Computed values

FrGaSSe(100) slab (P-1), 11.1-Å-thick slab | r2SCAN | ionisation energy 5.38 eV
BaCdAsF(100) slab (P4/nmm), 10.9-Å-thick slab | HSE06 | ionisation energy 3.98 eV
In3PAs2(100) slab (Imm2), 8.5-Å-thick slab | WC | ionisation energy 4.99 eV
GeGaSbSe (P3m1), 2D form, 1 monolayer | HSE12 | ionisation energy 5.29 eV
MgInBr3 (Pnma), (010) surface, 7.8 Å film | r2SCAN | ionisation energy 6.41 eV
MgI2 (magnesium iodide) (P3m1), 2D form, 1 monolayer | optB86b-vdW | ionisation energy 6.54 eV
Cs2GeCl5Br (I4mm), (100) surface, 3.7 Å film | r2SCAN | ionisation energy 6.80 eV
full-Heusler potassium cesium antimonide(110) slab, 12.1-Å-thick slab | SCAN+rVV10 | ionisation energy 2.64 eV; vs experimental value: CsK2Sb (Fm-3m): ionisation energy = 1.9 eV (film, photoemission threshold)
InAl4P4As (Imm2), (010) surface, 7.9 Å film | HSEsol+SOC | ionisation energy 5.59 eV
ReSTe (P-1), 2D form, 3-layer-thick film | HSE06+D3 | ionisation energy 5.42 eV
MgFeF4(001) slab (C2/c), 3.6-Å-thick slab | BEEF-vdW | ionisation energy 5.82 eV
Cu2O (copper(I) oxide) (P4_32_12), (101) facet, 10.5-Å-thick slab | PBEsol (remark: doubtful: the cells may differ in a second way, such as a distortion that only some of them made, so their differences needn't come from the stated change) | ionisation energy 5.06 eV; vs experimental value: Cu2O (Pn-3m): ionisation energy = 5.4 eV
GeHfO3(11-20) slab (R3m), 8.6-Å-thick slab | r2SCAN | ionisation energy 6.09 eV
Rb2PtH6(110) slab (Fm-3m), 8.9-Å-thick slab | PBEsol | ionisation energy 5.52 eV
SrCa3Ge2(110) slab (Pmc2_1), 8.5-Å-thick slab | PBEsol | ionisation energy 2.50 eV
Ag2GaBS4(100) slab (I-4), 8.2-Å-thick slab | r2SCAN | ionisation energy 6.00 eV
Rb2VF2Cl4(110) slab (C2/m), 16.8-Å-thick slab | HSE06 | ionisation energy 7.61 eV
CaSn2S3 (I4/mmm), (110) surface, 11.4 Å film | optPBE-vdW | ionisation energy 4.53 eV
KNaGe2As2(11-20) slab (P3m1), 7.6-Å-thick slab | r2SCAN | ionisation energy 3.19 eV
ZrSe2I2, 2D form | TASK | ionisation energy 6.11 eV
Cu2CdGeS3Te(010) slab (Cm), 4.0-Å-thick slab | r2SCAN | ionisation energy 5.82 eV
Ca2MnBr6 (C2/m), 2D form, 1 monolayer | HSE12s | ionisation energy 7.88 eV
InCl3, sheet | HSE03 | ionisation energy 9.01 eV
Mo2Se3Te, sheet | HSE06 (remark: doubtful) | ionisation energy 5.89 eV
Ga2SeS, nitrogen incorporated on the sulfur sublattice (N_S) in a sheet, 1-in-8 replacement | r2SCAN | ionisation energy 5.99 eV
YSeF (yttrium fluoroselenide) (P6_3/mmc), (11-20) facet, 9.9-Å-thick slab | HSE06 | ionisation energy 7.09 eV
Y4Zr3O12(0001) slab (R-3), 8.8-Å-thick slab | LDA | ionisation energy 7.07 eV
Tl4InBr5(100) slab (I4/m), 15.5-Å-thick slab | LDA | ionisation energy 5.47 eV
In2S3 (indium(III) sulfide) (P2_1/m), (100) facet, 12.4-Å-thick slab | HSE06 | ionisation energy 7.55 eV
BSe (boron monoselenide) (R-3m), 2D form, 2-layer-thick film | HSE06+D3(BJ) | ionisation energy 5.84 eV
Cd2SeTe(110) slab (Pmn2_1), 8.0-Å-thick slab | r2SCAN | ionisation energy 5.62 eV
Rb2AgNbS4, thin film exposing the (010) face, approx. thickness 14 Å, Te instead of the outermost S | HSE06 | ionisation energy 5.30 eV